Calculated properties

PBEsol+D3 predicts that CuAu-type InCuSe₂ ((001) in-plane biaxial strain of +2%, no out-of-plane cell relaxation) (remark: without LO-TO splitting) has a highest zone-center phonon of 205 cm⁻¹. As measured, unstrained InCuSe2 (I-42d) has a highest zone-centre phonon of 212 cm⁻¹ (unpolarised far-infrared reflectivity). DFT-PBEsol gives ZnS (P6₃/mmc) an energy relative to the P63mc (form 1) structure of 293.7 meV/atom.